At the GGA-PBEsol level, Pb5SO8 (P21/c) (-1% biaxial strain in the (001) plane) shows a volume per atom of 17.5 Å^3/atom. Experiment gives unstrained Pb5SO8 (P21/c) a volume of 17.52 Å³/atom (diffraction). At the r2SCAN+D3(BJ) level, Zn2SnCuO4 (Imm2, No. 44) (pressurized to 2 GPa) shows a volume per atom of 14.3 Å^3/atom. At the SevenNet-l3i5 (machine-learned potential) level, HfMg4GeO8 (C2/m, No. 12) shows a volume per atom of 11.4 Å^3/atom. According to HSE, Zn5HgS5Se (P3m1, No. 156) has a volume per atom of 21.4 Å^3/atom. At the GGA-PBEsol level, CuAu2In2 (P-3m1) shows a volume per atom of 19.3 Å^3/atom. According to r²SCAN, hP12-WB2 (P63/mmc) has a volume per atom of 9.1 Å^3/atom. Experiment gives it a volume of 8.91 Å³/atom (diffraction). At the OFR2 level, Au5CdP (P4/mmm, No. 123) shows a volume per atom of 17.9 Å^3/atom. According to GGA-PBEsol, SnAl2GaLa2 (P-6m2, No. 187) (P-6m2-type order, 62% pairs of dissimilar atoms) has a volume per atom of 24.8 Å^3/atom. According to GGA-PBEsol, PtRu7 (P4/mmm, No. 123) has a volume per atom of 13.5 Å^3/atom. At the GGA-PBEsol level, ullmannite-type BiIrS shows a volume per atom of 19.2 Å^3/atom. At the MACE-MPA-0 (machine-learned potential) level, SnIrMnHf (F-43m, No. 216) shows a volume per atom of 16.8 Å^3/atom. According to GGA-PBEsol, TaNb4N5 (R-3m) has a volume per atom of 10.5 Å^3/atom.